Calculations on RbInH₄ (space group I4₁/a, tetragonal) with r2SCAN+rVV10 yield a mass density of 3.16 g/cm^3, a formation energy with respect to competing phases of 32 meV per atom and a crystal binding energy relative to isolated atoms of 2.27 eV per atom.
Calculations on LaScAl (space group P63/mmc) with GGA-PBE yield a ΔHf of -0.23 eV per atom.
Calculations on NdTaO₄ (space group P2₁, monoclinic) with GGA-PBEsol yield a volume of 13.2 Å^3/atom. Measurements on NdTaO4 (C2/c) find a volume of 13.12 Å³/atom (diffraction).
With r2SCAN+rVV10, we obtain for SbAsI₆ (space group R3, rhombohedral) (window: 150 450) a wavenumber of the most intense Raman band in the 150–450 cm⁻¹ region of 152 cm-1, a Raman scattering efficiency of the strongest peak in the 150–450 cm⁻¹ range of 2363.2 10⁻⁹ per cm and steradian, a total Raman efficiency S_tot in the 150–450 cm⁻¹ window without LO lines of 2413.9 10⁻⁹ per cm and steradian, an area fraction of the most intense Raman band in the 150–450 cm⁻¹ range among all bands above 50 cm⁻¹ (excluding longitudinal modes) of 11 % and a top vibrational frequency ν_max at q = 0 (no LO–TO correction) of 183 cm-1.